Comparing methods with experiment: band gap

3R-CuGaO2
- calculated, r2SCAN: 1.30 eV
- calculated, GW (G0W0 from PBEsol): 2.15 eV
- calculated, mBJ: 1.34 eV
- calculated, HSE06: 2.44 eV
- calculated, GW (G0W0 from PBE): 2.13 eV
- measured: 2.55 eV (powder, optical absorption)

Dy2O3 (Ia-3)
- calculated, r2SCAN+U, with Dy³⁺ and U = 5 eV, on the r2SCAN structure: 4.28 eV
- measured: 5.0 eV

EuZrS3 (Pnma)
- calculated, HSE06: 0.53 eV
- calculated, r2SCAN: 0.00 eV
- measured: 1.09 eV (optical gap, at an unstated temperature, by ultraviolet-visible-near-infrared spectroscopy)

Zr3V3O (Fd-3m)
- calculated, r2SCAN: 0.00 eV
- measured: 0 eV (E9_3, a metal, no gap)

ZrRhSi (Pnma)
- calculated, PBEsol: 0.00 eV
- calculated, LDA: 0.00 eV
- calculated, SCAN: 0.00 eV
- calculated, HLE17: 0.00 eV
- calculated, r2SCAN: 0.00 eV
- measured: 0 eV (Co2P type, a metal, no gap)

NaAg2 (Fd-3m)
- calculated, r2SCAN: 0.00 eV
- calculated, PBEsol: 0.00 eV
- calculated, WC: 0.00 eV
- calculated, PBE: 0.00 eV
- calculated, LDA: 0.00 eV
- measured: 0 eV (a metal, no gap)

Li2BaBe4O6 (P4/ncc)
- calculated, HSE06: 6.90 eV
- calculated, r2SCAN: 5.84 eV
- measured: 3.8 eV (undoped)

rock-salt CaTe (Fm-3m)
- calculated, GW (G0W0 from LDA): 2.64 eV
- calculated, HSE06: 2.32 eV
- calculated, PBE: 1.55 eV
- calculated, GW (G0W0 from r2SCAN): 3.19 eV
- calculated, GW (G0W0 from PBEsol): 2.70 eV
- measured: 4.1 eV (optical gap)

Ti2PTe2 (R-3m)
- calculated, optB88-vdW: 0.00 eV
- calculated, PBE: 0.00 eV
- calculated, r2SCAN: 0.00 eV
- calculated, LDA: 0.00 eV
- calculated, HSE06+D3: 0.00 eV
- measured: 0 eV (rhombohedral tetradymite type, metallic, no gap)

alpha-KYW2O8
- calculated, HSE06: 5.18 eV
- calculated, r2SCAN: 4.11 eV
- measured: 4.3 eV (single crystal)

antiperovskite SrPt3P
- calculated, r2SCAN+rVV10: 0.00 eV
- calculated, r2SCAN: 0.00 eV
- measured: 0 eV (a metal, no gap)

rutile ZnF2 (P42/mnm)
- calculated, LDA: 3.35 eV
- calculated, HSE06: 6.11 eV
- calculated, GW (G0W0 from r2SCAN): 7.96 eV
- calculated, PBEsol: 3.38 eV
- calculated, GW (G0W0 from PBEsol): 7.06 eV
- measured: 7.0 eV